Computed values

Measurements on LaB3O6 (C2/c) find a volume of 10.53 Å³/atom (diffraction). With PET-OMAD-S (machine-learned potential), we obtain for alpha-LaB3O6 an average volume per atom of 10.8 A^3/atom.